Calculated properties

Compound, Symmetry, Case, Theory, Remark, Result, observed
In₈As₅Sb₃, No. 6, -, PET-OMat-S (machine-learned potential), -, mean atomic volume 32 Å^3/atom, -
Ga2B2N3P, Pmm2, -, PBE+D3(BJ), -, average DOS within approximately ±0.2 eV of the Fermi level 0.184 states/eV per atom, -
LuLaPCl, No. 160, with the lattice vectors of LuYPCl, LAK, -, average DOS within approximately ±0.2 eV of the Fermi level 0.392 states/eV per atom; Fermi velocity averaged over the Fermi surface 5.832 10⁵ m/s, -
Bi2Al2As3I3, -, "sheet, on the lattice of Bi2Al2As3Br3", optB88-vdW, -, calculated electronic band gap 1.0 eV, -
BaPt2Se3, P41212, -, SevenNet-l3i5 (machine-learned potential), -, bulk modulus 46 GPa, -
Y₂GaAlO₆, No. 8, -, SevenNet-l3i5+D3(BJ) (machine-learned potential), -, lowest zone-center optical phonon frequency (negative if imaginary) -74.15 1/cm, -
HfGe₃Si₂N₈, No. 5, -, PET-MAD-S 1.6 (machine-learned potential), -, lowest zone-center optical phonon frequency (negative if imaginary) 104.7 1/cm, -
Ti₃Co₃Ge₂Si, No. 174, under biaxial strain of +1% in the (0001) plane, SevenNet-0 (machine-learned potential), -, mean atomic volume 14 Å^3/atom, -
AlTaO₄, No. 119, -, PBE, -, formation energy -2.9 eV/atom, -
Mo7CrN8, Pmm2, "+2.4% biaxial strain in the (001) plane, other dimensions held", PBEsol, -, mean distance to the closest neighbouring atom 2.141 Å; distance from molybdenum to the closest atom in its first coordination shell 2.128 Å; longest center-to-vertex distance in the Mo coordination polyhedron 2.257 Å, -
TaSi₅C₆, No. 156, -, PET-OMat-S (machine-learned potential), -, bulk modulus 202 GPa, -
B8 FeO, No. 194, -, PBE, not the ground state, mean atomic volume 10 Å^3/atom, "FeO (R-3m): volume 10.04 Å³/atom (12 K, diffraction)"
β-NaFeO2-type MgSiN₂, -, "+3% biaxial strain parallel to (010), zero out-of-plane strain", WC, -, calculated minimum direct band gap 3.873 eV, "MgSiN2 (Pna21): smallest direct gap 6.35 eV (film, optical transmittance)"
Zn₃N₂O₈, No. 14, -, MACE-MPA-0 (machine-learned potential), -, formation energy -0.7 eV/atom, -
TiRuIrAl, No. 99, under biaxial strain of +2.4% in the (110) plane, MACE-MPA-0 (machine-learned potential), -, lowest zone-center optical phonon frequency (negative if imaginary) 111.1 1/cm, -
In4AlP5, Imm2, at 8 GPa, PBEsol, -, calculated electronic band gap 1.4 eV, "Al0.2In0.8P (P63mc): band gap 1.8 eV (nanostructure, 300 K, broad cathodoluminescence peak assigned to the shell)"
InGaAlN₃, No. 9, -, vdW-DF2, -, electron band mass 0.16 m₀, -
Sr2HfSnO6, P4/m, -, TPSS, doubtful: it includes the strain energy of another functional's geometry, formation energy -2.9 eV/atom, -
CdIn₂, No. 225, with the lattice vectors of AuIn₂, PBEsol, -, average DOS within approximately ±0.2 eV of the Fermi level 0.367 states/eV per atom; Fermi velocity averaged over the Fermi surface 13.39 10⁵ m/s, -
Ba2Zr2N3F3, P4mm, -0.5% biaxial strain in the (001) plane, PBE, -, mean atomic volume 17 Å^3/atom, -
Mg2Zn2STe3, Pm, -, PBEsol, -, electron band mass 0.12 m₀, -
SnSiO₄, No. 216, -, PBE, -, calculated minimum direct band gap 2.772 eV, -
Y2Sc2Al3N7, R-3m, -, PBE, -, electron band mass 0.31 m₀, -
YIn₂Ga₉N₁₂, No. 1, -, PBE, -, mean atomic volume 13 Å^3/atom, -